r2SCAN predicts that AgLa5Te8 in I-4 has a lattice parameter along the a axis of 9.608 Å and a c of 9.859 Å. r2SCAN predicts that gallium substituting for zinc (site 1 of 4) in Zn6CoIr in Pmm2 (site fraction 1/24) has a lattice parameter along the a axis of 4.220 Å, a unit-cell edge length b of 5.216 Å, a c of 4.773 Å, a ⟨d⟩ from the doped site to its 12 NNs of 2.672 Å and a lattice volume change on a per-atom basis of 0.329 %. r2SCAN predicts that hafnium substituting for scandium in ScMgNO in P4/mmm (site fraction 1/8) has a lattice parameter along the a axis of 3.120 Å, a c of 4.367 Å, a ⟨d⟩ from the doped site to its 6 NNs of 2.169 Å and a lattice volume change on a per-atom basis of 0.225 %. PBEsol gives titanium substituting for lutetium in Fe2Lu in P63/mmc (dopant: Ti, 8.33%) (remark: doubtful) a lattice parameter along the a axis of 4.930 Å, a c of 8.059 Å, a ⟨d⟩ from the doped site to its 16 NNs of 2.883 Å and a lattice volume change on a per-atom basis of -1.185 %. HSE06 predicts that gallium substituting for titanium in TiNaCsO3 in Cmcm (site fraction 1/8) has a lattice parameter along the a axis of 6.018 Å, a unit-cell edge length b of 11.35 Å, a c of 5.606 Å, a ⟨d⟩ from the doped site to its 5 NNs of 1.956 Å and a lattice volume change on a per-atom basis of 0.027 %. r2SCAN gives cadmium substituting for gallium in AlGaPdRu in Pmmm (site fraction 1/8) a lattice parameter along the a axis of 3.103 Å, a unit-cell edge length b of 4.225 Å, a c of 4.227 Å, a ⟨d⟩ from the doped site to its 8 NNs of 2.696 Å and a lattice volume change on a per-atom basis of 1.292 %. HSE06 predicts that Y2Si2O7 in P21/m has a lattice parameter along the a axis of 5.048 Å, a unit-cell edge length b of 8.065 Å and a c of 7.346 Å. As measured, it has a = 5.036, b = 8.065, c = 7.327 Å (single crystal, single-crystal X-ray diffraction, on the paper's own axes). r2SCAN predicts that Si5Ge4Sn in C2 has a lattice parameter along the a axis of 12.57 Å, a unit-cell edge length b of 5.641 Å, a c of 8.908 Å and an interaxial angle β in the conventional cell of 134.9 °. r2SCAN gives tantalum substituting for calcium in RuCaBa2O6 in Fm-3m (site fraction 1/4) (remark: not the ground state) a lattice parameter along the a axis of 8.287 Å, a ⟨d⟩ from the doped site to its 6 NNs of 2.022 Å and a lattice volume change on a per-atom basis of -2.020 %. r2SCAN gives tantalum substituting for titanium (site 3 of 3) in Ti5B6 in Cmmm (site fraction 1/20) a lattice parameter along the a axis of 3.040 Å, a unit-cell edge length b of 22.24 Å, a c of 3.265 Å, a ⟨d⟩ from the doped site to its 7 NNs of 2.390 Å and a lattice volume change on a per-atom basis of 0.283 %. r2SCAN+D3(BJ) gives sulfur substituting for selenium (site 2 of 2) in NbSe2 in P63/mmc (site fraction 1/32) a lattice parameter along the a axis of 3.468 Å, a c of 24.97 Å, a ⟨d⟩ from the doped site to its 3 NNs of 2.447 Å and a lattice volume change on a per-atom basis of -0.250 %. r2SCAN gives antimony substituting for germanium in NiNbGe in I4/mmm (site fraction 1/10) a lattice parameter along the a axis of 3.659 Å, a c of 13.00 Å, a ⟨d⟩ from the doped site to its 9 NNs of 2.645 Å and a lattice volume change on a per-atom basis of 1.790 %. r2SCAN gives germanium substituting for indium (6-fold site) in InAgNi2 in P-3m1 (site fraction 1/9) a lattice parameter along the a axis of 5.056 Å, a c of 8.777 Å, a ⟨d⟩ from the doped site to its 6 NNs of 2.434 Å and a lattice volume change on a per-atom basis of -1.067 %. PBEsol predicts that NpFe4Al8 in I4/mmm has a lattice parameter along the a axis of 8.622 Å and a c of 4.937 Å. HSE06 gives Fr5HF4 in I4/m a lattice parameter along the a axis of 9.905 Å, a c of 6.267 Å, a D_calc of 6.440 g/cm3, a mean nearest-neighbor separation of 3.098 Å and a minimum nearest-neighbour distance of 3.089 Å. r2SCAN predicts that selenium substituting for sulfur (site 2 of 2) in SnHgCu2S3Te in Cm (site fraction 1/12) has a lattice parameter along the a axis of 8.159 Å, a unit-cell edge length b of 8.153 Å, a c of 6.938 Å, a ⟨d⟩ from the doped site to its 4 NNs of 2.554 Å and a lattice volume change on a per-atom basis of 0.912 %. r2SCAN gives manganese substituting for tellurium in β-TeO3 (dopant: Mn, 6.25%) a lattice parameter along the a axis of 4.926 Å, a c of 13.05 Å, a ⟨d⟩ from the doped site to its 6 NNs of 1.852 Å and a lattice volume change on a per-atom basis of -0.965 %. r2SCAN predicts that cadmium substituting for zinc in ZnMg3O4 in Imm2 (site fraction 1/4) has a lattice parameter along the a axis of 3.510 Å, a unit-cell edge length b of 17.05 Å, a c of 6.064 Å, a ⟨d⟩ from the doped site to its 5 NNs of 2.193 Å and a lattice volume change on a per-atom basis of 2.500 %. HSE06 predicts that Zn3Hg3Se4Te2 in Cm has a lattice parameter along the a axis of 15.89 Å, a unit-cell edge length b of 4.303 Å, a c of 10.27 Å, a D_calc of 6.720 g/cm3, a mean nearest-neighbor separation of 2.561 Å and an interaxial angle β in the conventional cell of 105.7 °. r2SCAN gives InAlSb2 in R3m a lattice parameter along the a axis of 4.500 Å and a c of 44.13 Å. PBEsol predicts that zircon-type VGdO4 has a lattice parameter along the a axis of 7.187 Å, a c of 6.293 Å, a D_calc of 5.562 g/cm3, a mean nearest-neighbor separation of 1.811 Å and a minimum nearest-neighbour distance of 1.708 Å. In the lab, it shows a = 7.211, c = 6.35 Å (zircon type, X-ray diffraction) and a density of 5.47 g/cm³ (single crystal). rVV10 gives zinc substituting for antimony (next to 3 Se and 3 Te) in Sb2Se2Te in R3m (site fraction 1/14) a lattice parameter along the a axis of 4.184 Å, a c of 29.32 Å, a ⟨d⟩ from the doped site to its 6 NNs of 2.903 Å and a lattice volume change on a per-atom basis of -1.421 %. r2SCAN predicts that SnAu2BaSb in I-4m2 has a lattice parameter along the a axis of 4.786 Å and a c of 11.73 Å. r2SCAN predicts that Hf substituting for Sc in Sc3Ir2Ga3 in P31m (1 in 9) has a lattice parameter along the a axis of 7.046 Å, a c of 3.320 Å, a ⟨d⟩ from the doped site to its 4 NNs of 2.690 Å and a lattice volume change on a per-atom basis of -0.124 %.